At the rev-vdW-DF2 level, A15 Zr3Au shows a lattice constant a of 5.482 Å. Experimentally, it has a = 5.482 Å (A15).
At the revPBE level, CsSbSe2 (P2_1/c) shows a formation energy of -0.70 eV/atom.
According to PBE, La5Si3 (I4/mcm) has a lattice constant a of 8.016 Å and a lattice constant c of 13.908 Å. Measurements on it find a = 7.95, c = 14.04 Å (Cr5B3 type).
According to PBE, Ru has an elastic constant C33 of 642 GPa, an elastic constant C44 of 186 GPa and an elastic constant C66 of 193 GPa. As measured, Ru (P63/mmc) has a C33 of 624 GPa, a C44 of 181 GPa and a C66 of 187.4 GPa (hexagonal, single crystal, 298 K).
According to RPBE, ilmenite NaBiO3 has a calculated least direct gap of 1.22 eV.
According to r²SCAN0, alpha-Nb2C (Pnma) has a lattice constant a of 10.926 Å, a lattice constant b of 3.066 Å and a lattice constant c of 4.958 Å.
According to revPBE+D3, MgCu2-type CeAl2 has a lattice constant a of 7.805 Å. Experiment gives it a = 8.06 Å (C15 (Cu2Mg type), diffraction).
According to PBE, α-KHF2 (I4/mcm) has a formation energy of -2.28 eV/atom. In experiments on KHF2 (I4/mcm), the formation enthalpy is -920.1 kJ/mol, or -2.384 eV/atom (tetragonal, 298 K).